When MoCu(101) surface (space group P4/mmm, No. 123) (t_film = 8.7 Å) is calculated with r²SCAN, the electron work function is 4.97 eV.

We ran r²SCAN on La2Cu5Au (space group Amm2) and found that its polycrystalline transverse sound velocity is 1.649 km/s and its elastic-constant Debye temperature TD is 205.3 K.

When a sheet of Hf2TaSe6 (space group C2/m, No. 12) (1-layer-thick film) is calculated with r²SCAN+SOC, the electronic DOS in a window of about ±0.2 eV centered on the Fermi energy is 0.319 states/eV per atom.

When BaMg2Bi2(101) surface (space group I4/mmm, No. 139) (t_film = 13.2 Å) is calculated with GGA-PBEsol, the ionization potential is 4.31 eV.

When the (0001) surface of HfPd3 (space group R-3m) (11.5 Å film) is calculated with LDA (remark: doubtful: it includes the strain energy of another functional's geometry), the E_surf is 1.93 J/m2.

We ran r²SCAN on InCu3Ni2Sn2 (space group C2/m, No. 12) and found that its density is 9.029 g/cm3, its nearest-neighbor distance averaged over all atoms is 2.515 angstrom and its mean nearest-neighbour (NN) distance of indium for a coordination number of 14 is 3.003 angstrom.

We ran SCAN+rVV10 on the (100) surface of BaSiTe3 (space group P-1) (16.9 Å film) and found that its ionization potential is 4.87 eV.

When Na2HgSnSe4 (space group I-4, No. 82) is calculated with PET-OMAD-S (machine-learned potential), the lowest ω_opt(Γ) (< 0 if imaginary) is 28.42 cm-1.

We ran GGA-PBEsol on CsLiCdTe2 (space group I-4m2, No. 119) and found that its volume per atom is 32.6 Å³ per atom.

We ran HSE on a (10-10) film of WTi2O6 (thickness t ≈ 13 Å (ordered-cell indices), V substitution at the outermost Ti sites) and found that its electronic DOS in a window of about ±0.2 eV centered on the Fermi energy is 0.118 states/eV per atom, its spin polarisation in the vicinity of the Fermi level is 99.80 % and its highest spin magnetic moment among all atomic sites is 1.750 μB.

We ran r²SCAN on neutral V_Br (site 2 of 3) in TiBr2I (space group Amm2, No. 38) (32-atom cell, μi = μi(pure element)) (remark: doubtful: it includes the strain energy of another functional's geometry) and found that its formation energy is 2.92 eV.

We ran vdW-DF2 on neutral H_i in Nb4VN5 (space group P-6m2, No. 187) (supercell of 40 atoms) and found that its electronic DOS in a window of about ±0.4 eV centered on the Fermi energy is 0.168 states/eV per atom.

When Na_Al in chalcopyrite CuAlTe2 (1/8 substitution) is calculated with r²SCAN, the energy of substitution is 0.77 eV.

When La2NiCuSi4 (space group Amm2, No. 38) is calculated with LDA, the electronic DOS in a window of about ±0.4 eV centered on the Fermi energy is 0.314 states/eV per atom.

We ran r²SCAN on the (100) surface of MgNi2P2 (space group I4/mmm) (5.7 Å film) and found that its electron work function is 4.49 eV.

When Hf substituting for Ni in L12 Ni3Fe (space group Pm-3m) (1 in 24) is calculated with GGA-PBEsol (remark: doubtful), the net spin magnetic moment per cell is 35.59 μB.

We ran vdW-DF on Ta3WMo2 (space group P4/mmm, No. 123) (remark: doubtful: it includes the strain energy of another functional's geometry) and found that its ΔEf is -0.14 eV/atom.

When Ti9Zn3CN2 (space group P-3m1) is calculated with PET-MAD-S 1.6 (machine-learned potential), the polycrystalline transverse sound velocity is 3.194 km/s and the elastic-constant Debye temperature TD is 445.4 K.

We ran r²SCAN on a neutral C vacancy (site 2 of 2) in Si7C3 (space group I-4m2) (50-atom cell) and found that its average outward breathing displacement of the defect's nearest neighbours is -0.010 angstrom and its greatest distance moved by any host atom is 0.218 angstrom.

We ran GGA-PBEsol on Pd_Ru in NbRuCu4 (space group F-43m, No. 216) (Pd doping level: 12.5%) and found that its electronic DOS in a window of about ±0.4 eV centered on the Fermi energy is 0.562 states/eV per atom.

We ran GGA-PBEsol on neutral V_Sb in Sr4Sb3 (space group I-43d, No. 220) (28-atom supercell, Sr-rich conditions) and found that its formation energy is -1.71 eV.

When neutral Li_i in SrHfO3 (space group R-3, No. 148) (30-atom cell, μi = μi(pure element)) is calculated with GGA-PBEsol (remark: doubtful), the formation energy is 0.85 eV.

When neutral Cu_i in BeCu2Cl4 (space group I-42m, No. 121) (supercell of 35 atoms) is calculated with GGA-PBEsol, the net spin magnetic moment per cell is 0.928 μB and the highest spin magnetic moment among all atomic sites is 0.131 μB.

When neutral V_Zn in ScPtZn (space group P31m, No. 157) (27-atom cell, μi = μi(pure element)) is calculated with GGA-PBEsol, the formation energy is 1.52 eV.

We ran r²SCAN+SOC on La4RuCuAu2 (space group Pmm2, No. 25) and found that its electronic DOS in a window of about ±0.4 eV centered on the Fermi energy is 0.741 states/eV per atom and its energy relative to the composition-weighted average of La4RuCu3 and La4RuAu3 in their Pmm2 forms is -0.357 meV atom⁻¹.

When the (010) surface of Ba2CaAg2S4 (space group C2/m) (6.1 Å film) is calculated with SOGGA, the electron affinity (EA) is 3.22 eV.

We ran r²SCAN on neutral V_Cr in CrRu5Si4 (space group P4/mmm, No. 123) (40-atom cell, μi = μi(pure element)) (remark: not the ground state) and found that its formation energy is 1.44 eV.

We ran HISS+SOC on AuSnInSe3(010) surface (space group Cmcm, No. 63) (t_film = 13.9 Å) and found that its ionization potential is 5.51 eV.

We ran BLYP on Cs4PdPtTe4 (space group C2/m, No. 12) and found that its conduction-band effective mass is 0.66 m_0.

When Cu_Pt (site 2 of 2) in Fe4Pt3Ni (space group P4/mmm, No. 123) (Cu doping level: 16.7%) is calculated with r²SCAN (remark: doubtful: the k-mesh, or the interpolation on it, may be too coarse), the a-axis lattice constant is 2.662 angstrom and the c-axis lattice parameter is 14.72 angstrom.

We ran PET-OMAD-S (machine-learned potential) on Rh2Sn (space group Pnma, No. 62) and found that its volume per atom is 15.4 Å³ per atom. In the lab, Rh2Sn (Pnma) shows a volume of 15.94 Å³/atom (diffraction).

We ran BEEF-vdW on Rb_Sr (10-fold site) in Sr3TiO5 (space group I4/mcm, No. 140) (1/12 substitution) and found that its net spin magnetic moment per cell is 1.002 μB and its highest spin magnetic moment among all atomic sites is 0.225 μB.